| Compound | Symmetry | System | Method | Result | measured |
|---|---|---|---|---|---|
| Hg3SSeTe | P3m1 | - | Stillinger-Weber (force field) | bulk modulus B 51 GPa | - |
| Ge2HfN4 | Cc | - | GGA-PBEsol | bulk modulus B 156 GPa | - |
| PdPb2 | I4/mcm | - | GGA-PBEsol | electronic density of states near the Fermi level (within about 0.2 eV) 0.484 states/eV per atom | - |
| TiWCu2 | P4/mmm | - | MACE-MPA-0 (machine-learned potential) | formation enthalpy 0.1 eV atom⁻¹ | - |
| RuAsSb | Pmn21 | - | rev-vdW-DF2 | bulk modulus B 127 GPa | - |
| rock-salt gallium mononitride | - | - | GGA-PBE | computed bandgap energy 0.4 eV | GaN (phase not stated): band gap 3.5 eV (300 K, direct, approximate) |
| Bi2Sb2SeS2Te3 | - | nanosheet | GGA-PBE | unit cell dimension a 4.221 Å; lattice parameter b 7.297 Å; mean nearest-neighbour distance 2.840 Å; height difference Δz between the highest and lowest atoms 7.397 Å | - |
| zinc-blende ZnS | F-43m | - | GGA-PBEsol | volume per atom 19 Å³ per atom | volume 19.78 Å³/atom (diffraction) |
| ordered InP0.5Sb0.5 | P-4m2 | constrained to the In2AsSb lattice | PBE+D3 | softest optical mode frequency at q = 0 (negative if unstable) 35.58 cm⁻¹ | - |
| CaC2-type strontium acetylide | - | - | rSCAN | volume per atom 19 Å³ per atom | volume 19.09 Å³/atom (diffraction) |
| ordered Mg0.125Zn0.875O | Pm | -0.8% [010] uniaxial strain | HSE06+D4 | computed smallest direct gap 2.652 eV | - |
| InGa3As2Sb2 | Pm | - | GGA-PBE | formation enthalpy -0.2 eV atom⁻¹ | - |